[DFT (r2SCAN)] calcium yttrium gold germanide CaYAu2Ge2 (space group P-3m1) (remark: without LO-TO splitting): highest zone-center phonon = 203 cm⁻¹
[hybrid DFT (HSE06)] HgCu2Sr2O2Se2 (space group I4/mmm) (remark: without LO-TO splitting): highest zone-center phonon = 578 cm⁻¹
[DFT-PBEsol] KNa2BP2 (space group I4/mmm) (remark: without LO-TO splitting): highest zone-center phonon = 1139 cm⁻¹
[hybrid DFT (HSE06)] Cd4SSeTe2 (space group R3m) (remark: without LO-TO splitting): highest zone-center phonon = 268 cm⁻¹
[DFT (r2SCAN)] LaBa2SbO6 (space group C2/m), on the lattice of Ba2LaBiO6 (remark: without LO-TO splitting): highest zone-center phonon = 672 cm⁻¹
[DFT-PBEsol] AlYCO (space group R-3m) (remark: without LO-TO splitting): highest zone-center phonon = 752 cm⁻¹
[MACE-MPA-0 (machine-learned potential)] intermetallic CoAgSn4 (space group P4/mmm), on the lattice of CoCuSn4 (remark: without LO-TO splitting): highest zone-center phonon = 194 cm⁻¹
[DFT-PBEsol] NaCl-type SrO (remark: without LO-TO splitting): highest zone-center phonon = 206 cm⁻¹; vs experiment: highest zone-centre phonon = 224 cm⁻¹